Computed values

ferroelectric LiTaO3 (R3c) was studied in DFT (PBEsol), where its formation enthalpy equals -2.8 eV per atom. In experiments on it, the formation enthalpy is -1416 kJ/mol (rhombohedral, powder, 298 K, oxide melt solution calorimetry with thermochemical cycle). Within WC, an atomically thin sheet of tantalum(IV) sulfide is found to have a frequency of the lowest Γ-point optical mode (negative values denote imaginary frequencies) of 222.0 1/cm. Within rSCAN, magnesium metastannate (C2/m, monoclinic) is found to have a calculated direct gap Eg,dir of 2.571 eV. Within BLYP, TaNb₃S₈ (C2/m, monoclinic) (at 5 GPa) is found to have a density of electronic states g(E) within roughly 0.4 eV on either side of the Fermi level of 0.621 states/eV per atom. A sheet of YZrCl2 (+3.6% biaxial strain in its plane) was studied in r2SCAN meta-GGA, where its density of electronic states g(E) within roughly 0.2 eV on either side of the Fermi level equals 0.742 states/eV per atom, its E_strained − E_unstrained equals 23.21 meV/atom and its average in-plane stress (tensile positive) equals 3.490 N/m. Au5Cu3Sn8 (P2/m) (-1% uniaxial strain along [001]) was studied in PET-MAD-S 1.6 (machine-learned potential), where its volume equals 21 Å^3/atom. Within MACE-MPA-0 (machine-learned potential), LuMn₂Si₂ (I4/mmm, tetragonal) is found to have a formation enthalpy of -0.7 eV per atom. Li₂MnO₂ (Immm, orthorhombic) was studied in HSEsol (remark: not the ground state; doubtful: the run may have ended in a false, metastable or unconverged electronic or spin state), where its calculated bandgap energy equals 1.4 eV. Within SCAN, PtFe (P6̄m2, hexagonal) is found to have a magnetic moment per atom of 1.6 Bohr magnetons per atom. Experimentally, PtFe (P4/mmm) has a saturation moment per atom of 1.7 μB (magnetization). Within r2SCAN meta-GGA, Sr₃Ir₂O₇ (Ccce, orthorhombic) (+2% uniaxial strain along [100]) (remark: doubtful) is found to have a density of electronic states g(E) within roughly 0.4 eV on either side of the Fermi level of 0.514 states/eV per atom. Ti3MoS8 (P-6m2) (+2.4% uniaxial strain along [11-20]) was studied in GFN1-xTB (tight binding) (remark: doubtful: the cells may be in different spin or electronic states, so their differences needn't come from the stated change), where its volume equals 17 Å^3/atom. ScGaN₂ (P4/mmm, tetragonal) (+3% biaxial strain in the (001) plane) was studied in DFT (PBE), where its unit-cell edge length a equals 3.209 angstrom, its length of lattice vector c equals 4.338 angstrom, its mass per unit volume equals 5.303 g/cm³, its mean nearest-neighbour (NN) spacing equals 2.169 angstrom, its min. Sc–1NN distance equals 2.169 angstrom and its distance from Sc to its farthest first-shell neighbor equals 2.269 angstrom. FeB-type YNi (at 5 GPa) was studied in DFT-LDA, where its calculated bandgap energy equals 0.0 eV. Within r2SCAN meta-GGA, Tl₂BiAsSnS₆ (P3, trigonal) (on the lattice of K2BiAsSnS6) is found to have an effective mass of electrons of 0.42 m_0. Within PET-OMAD-S (machine-learned potential), Cs₂GeSnCl₆ (P4/mmm, tetragonal) is found to have a frequency of the lowest Γ-point optical mode (negative values denote imaginary frequencies) of -130.4 1/cm. In2GeSiO7 (Cm) was studied in r2SCAN meta-GGA (remark: doubtful: it includes the strain energy of another functional's geometry), where its formation enthalpy equals -2.2 eV per atom. Within rSCAN, fluorite-type nickel disilicide (+2% biaxial strain in the (111) plane) is found to have a volume of 13 Å^3/atom. In the lab, unstrained NiSi2 (Fm-3m) shows a volume of 13.17 Å³/atom (diffraction). β-gallium(II) selenide (P6₃/mmc, hexagonal) was studied in r²SCAN+D4, where its volume equals 25 Å^3/atom. When it is measured, the volume is 24.24 Å³/atom (diffraction). Within LAK, Sc₃InN₄ (P4/mmm, tetragonal) (-2% uniaxial strain along [100]) is found to have a calculated bandgap energy of 0.8 eV. Pb2TiVS6 (Pmm2) was studied in HSE06 hybrid DFT, where its magnetic moment per atom equals 0.1 Bohr magnetons per atom. TaSnPt₂S₈ (P2/m, monoclinic) was studied in vdW-DF-C09, where its density of electronic states g(E) within roughly 0.4 eV on either side of the Fermi level equals 0.450 states/eV per atom. copper(II) selenate (Cmcm, orthorhombic) was studied in DFT (PBEsol), where its mass per unit volume equals 4.795 g/cm³, its mean nearest-neighbour (NN) spacing equals 1.712 angstrom, its unit-cell edge length a equals 5.487 angstrom, its unit-cell parameter b equals 8.025 angstrom, its length of lattice vector c equals 6.497 angstrom and its mean bond length between the Cu site and its 6 nearest neighbours equals 2.070 angstrom. Within DFT (PBEsol), CsKMnF₆ (F4̄3m, cubic) is found to have a largest single-site spin moment (m_max) of 2.697 Bohr magnetons. Within DFT-LDA, SmPd2Ga2 (I4/mmm) is found to have a volume of 18 Å^3/atom. Measurements on it find a volume of 18.52 Å³/atom (298 K, diffraction).